First-principles data

Q: What does PET-OMAD-S (machine-learned potential) give for Li2PdAl (F-43m) (remark: without LO-TO splitting)?
A: The ω_max(Γ) is 432 cm^-1.

Q: What does G0W0+BSE give for SnClI (Pnma, No. 62)?
A: The BSE refractive index at 589 nm is 2.768.

Q: What does r²SCAN give for TiSn₃O₈ (C222, No. 21)?
A: The ρ is 5.586 g/cc, the mean distance to the closest neighbouring atom is 2.004 angstrom, the unit-cell parameter a is 5.561 angstrom, the b lattice parameter is 10.22 angstrom, the length of lattice vector c is 5.565 angstrom and the average distance d_avg from Ti to the 6 nearest atoms is 1.980 angstrom.

Task: estimate the GLLB-SC result for CaAlGa₃O₇ (P1, No. 1) (ε_[010] = +2%, uniaxial).
Answer: theoretical smallest direct gap 5.840 eV

Q: What does HSE06+D3 give for BeZnI₂Br₂ (C2, No. 5)?
A: The ρ is 3.825 g/cc, the mean distance to the closest neighbouring atom is 2.316 angstrom, the unit-cell parameter a is 8.529 angstrom, the b lattice parameter is 11.27 angstrom, the length of lattice vector c is 6.079 angstrom and the β (conventional cell) is 133.5 degrees.

Q: What does GGA-PBEsol give for Sc2In2AlN5 (C2/m)?
A: The volume is 11.2 Å³/atom.

Q: What does PET-OMat-S (machine-learned potential) give for WAg₂Cu (P4/mmm, No. 123)?
A: The bulk modulus B is 143 GPa.

Q: What does r2SCAN+D3(BJ)-ATM give for Rb3KI4 (Cmmm) (remark: without LO-TO splitting)?
A: The ω_max(Γ) is 108 cm^-1.

Q: What does BEEF-vdW give for RbGaTe2 (I4/mcm) (remark: without LO-TO splitting)?
A: The ω_max(Γ) is 202 cm^-1.

Task: estimate the HSE06+D3(BJ) result for GeBiSe₃ (P3̄1m, No. 162).
Answer: formation enthalpy -0.36 eV per atom

Task: estimate the optB88-vdW result for CsY2TlSe4 (P-6m2).
Answer: m_h* (harmonic average over directions) 0.623 m₀

Q: What does HSE06 give for La6Al2O (Fm-3m) (+1.5% uniaxial strain along [110]) (remark: without LO-TO splitting)?
A: The ω_max(Γ) is 304 cm^-1.

Q: What does HSE06 give for InB₃As₂SbP (Pm, No. 6)?
A: The DOS near E_F (about ±0.2 eV) is 0.163 states/eV per atom.

Q: What does HSE06 give for Cs₄Au₂SbP (Amm2, No. 38)?
A: The volume is 39.6 Å³/atom.

Task: estimate the r²SCAN result for Ba₆SrCa₂Zn₃ (Cmm2, No. 35).
Answer: volume 44.3 Å³/atom

Task: estimate the r²SCAN result for BaTiN₂ (P4/nmm, No. 129).
Answer: volume 16.0 Å³/atom

Task: estimate the GGA-PBEsol result for La₂ScInO₆ (R3̄, No. 148).
Answer: volume 13.5 Å³/atom

Q: What does GGA-PBEsol give for In₂AlP₃ (Cmc2₁, No. 36)?
A: The volume is 23.5 Å³/atom.

Q: What does HISS give for Ga₃AsSb₂ (P6₃mc, No. 186) (at the lattice parameters of Al₃AsSb₂)?
A: The theoretical electronic band gap is 0.27 eV.

Task: estimate the GGA-PBEsol result for TaAg2Cu3 (P4mm).
Answer: DOS near E_F (about ±0.2 eV) 0.509 states/eV per atom

Q: What does rev-vdW-DF2 give for Pt₃In₄ (R3̄m, No. 166)?
A: The DOS near E_F (about ±0.2 eV) is 0.376 states/eV per atom.

Q: What does rev-vdW-DF2 give for Mg2Al2Se3Te2 (P-3m1)?
A: The m_h* (harmonic average over directions) is 2.006 m₀, the polycrystalline shear modulus in the Voigt-Reuss-Hill approximation is 19.35 GPa, the polycrystalline Young's modulus (Hill) is 48.67 GPa, the single-crystal elastic constant C11 is 78.35 GPa and the single-crystal elastic constant C12 is 27.38 GPa.

Q: What does MACE-MPA-0 (machine-learned potential) give for CaSb2O6 (C2/m)?
A: The volume is 14.5 Å³/atom.
When CaSb2O6 (P-31m) is measured, the volume is 13.27 Å³/atom (294 K, diffraction).

Q: What does LDA give for InAlSb₂ (P4̄m2, No. 115)?
A: The volume is 30.9 Å³/atom.